compound	space group	case	theory	remark	result	experimental value
Hf3CN2	I4/mmm	-	DFT-r2SCAN	-	atomic volume 11.8 Å^3/atom	-
tetragonal AgAlGa2La	I-4m2	-	DFT-r2SCAN	-	lattice parameter a 4.306 Å; length of lattice vector c 11.04 Å; crystal density 6.704 g/cm3; mean distance to the closest neighbouring atom 2.709 Å	-
TiS	Pnma	on the lattice of TiSe	TPSS	-	density of states within about 0.4 eV of the Fermi energy 0.632 states/eV per atom	-
orthorhombic CuMgO2	Cmme	-	DFT-r2SCAN	-	lowest zone-centre optic mode frequency (negative when imaginary) 143.7 cm⁻¹	-
tetragonal BaGe3Pd	I4mm	-2% uniaxial strain parallel to [110]	DFT-r2SCAN	-	lattice parameter a 4.556 Å; length of lattice vector c 10.43 Å; crystal density 7.085 g/cm3; mean distance to the closest neighbouring atom 2.718 Å; min. Ge–1NN distance 2.537 Å; largest Ge–ligand distance in the first coordination shell 2.718 Å	unstrained BaGe3Pd (I4mm): a = 4.551 Å (single crystal, single-crystal X-ray diffraction)
tetragonal AlMn2Pb	I4mm	at the lattice parameters of Mn2AlGe	DFT-PBEsol	-	density of states within about 0.2 eV of the Fermi energy 0.584 states/eV per atom; average Fermi velocity 2.124 10⁵ m/s	-
trigonal Br6Cs2Pu	P-3m1	-	DFT-r2SCAN	doubtful	electron band mass 2.59 m0	-
LiCd2GaS4	I-42m	-	TASK	-	electron band mass 0.29 m0	-
tetragonal As3Be4Rb	P4/mmm	at the lattice parameters of KBe4As3	evGW@r²SCAN	-	calculated direct band gap 1.619 eV	-
L12 PtPd3	Pm-3m	-2% biaxial strain in the (001) plane	DFT-HSE06	-	density of states within about 0.2 eV of the Fermi energy 1.288 states/eV per atom; energy difference ΔE with respect to the unstrained lattice 2.603 meV atom⁻¹; mean biaxial stress (tension positive) -1.609 GPa	-
rhombohedral Pb3Se4Sn2Te	R3m	-	DFT-r2SCAN	doubtful: the cell's symmetry or starting geometry may have kept it from a lower structure; without LO-TO splitting	highest-frequency Γ mode without LO–TO splitting 152 cm⁻¹	-
BaLiBSe3	C2/m	at 6 GPa	DFT-HSE06	without LO-TO splitting	highest-frequency Γ mode without LO–TO splitting 780 cm⁻¹	-
tetragonal Ir2ZnZr	P4/mmm	+0.75% biaxial strain parallel to (110)	DFT-HSE06	-	density of states within about 0.2 eV of the Fermi energy 0.166 states/eV per atom; average Fermi velocity 5.597 10⁵ m/s; energy difference ΔE with respect to the unstrained lattice 2.296 meV atom⁻¹; mean biaxial stress (tension positive) 3.030 GPa	-
Cd2I3Cl3	C2	-	PET-OMAD-S (machine-learned potential)	-	atomic volume 41.3 Å^3/atom	-
Nb3CrC4	Pm-3m	-	DFT-PBEsol	-	magnetization M 0.26 μB/atom	-
NaAgLi2ZrO4	Cm	-	DFT-PBEsol	-	atomic volume 12.1 Å^3/atom	-
InGaSTe	Pm	-	DFT (LDA)	-	formation energy from the elements -0.42 eV/atom	-
trigonal Mg2PbS3	P-3m1	-	DFT-HSE06	-	calculated bandgap energy 1.84 eV	-
tetragonal AlCa2Ir2Si	P4mm	-	revTPSS	-	density of states within about 0.2 eV of the Fermi energy 0.467 states/eV per atom	-
Mg2ScCu	F-43m	-	DFT-PBEsol	-	atomic volume 18.2 Å^3/atom	-
monoclinic AsB4P3	Cm	-	DFT-PBEsol	-	bulk elastic modulus 162 GPa	-
rhombohedral AlAs3In4Sb2	R3m	-0.75% biaxial strain parallel to (0001)	DFT-PBEsol	-	atomic volume 29.3 Å^3/atom	-
rhombohedral HfLu2MgO6	R-3	-	DFT-PBEsol	-	atomic volume 12.5 Å^3/atom	-
BeHgGeTe4	I-4	-	HISS	-	calculated bandgap energy 1.11 eV	-
tetragonal InSc3Zn2	P4/mmm	-	DFT-PBEsol	-	density of states within about 0.2 eV of the Fermi energy 0.813 states/eV per atom; G_VRH 44.51 GPa; Hill-averaged Young's modulus 112.8 GPa; elastic stiffness coefficient c11 114.1 GPa; elastic stiffness coefficient c12 59.32 GPa; elastic stiffness coefficient c13 68.51 GPa	-
orthorhombic Al5GaP6	Pmm2	-	DD-PBE0	-	calculated direct band gap 2.203 eV	-
cubic Pt3Ta	Pm-3m	-	DFT-PBEsol	-	formation energy from the elements -0.56 eV/atom	-
tetragonal FePdPt2	P4/mmm	-	PBEsol+DMFT	-	calculated bandgap energy 0.00 eV	-
MnFePt2Ni4	C222	-	TASK	-	density of states within about 0.4 eV of the Fermi energy 0.804 states/eV per atom; spin polarisation of the electronic states near the Fermi level -64.88 %; highest spin magnetic moment among all atomic sites 3.966 μ_B	-
tetragonal Be2STe	I-42d	+3.6% equibiaxial strain in (001), other strain components zero	DFT-r2SCAN	-	mean distance to the closest neighbouring atom 2.270 Å; min. S–1NN distance 2.198 Å; largest S–ligand distance in the first coordination shell 2.198 Å	-
Cd4HgTe5	R3m	at 8 GPa	DFT-HSE06	-	lattice parameter a 4.427 Å; length of lattice vector c 54.11 Å; crystal density 6.988 g/cm3; mean distance to the closest neighbouring atom 2.708 Å; average distance from the Te site to its 4 nearest neighbors 2.709 Å	-
NiPtCuAl	Pmmm	-	DFT-PBEsol	doubtful	average Fermi velocity 4.272 10⁵ m/s	-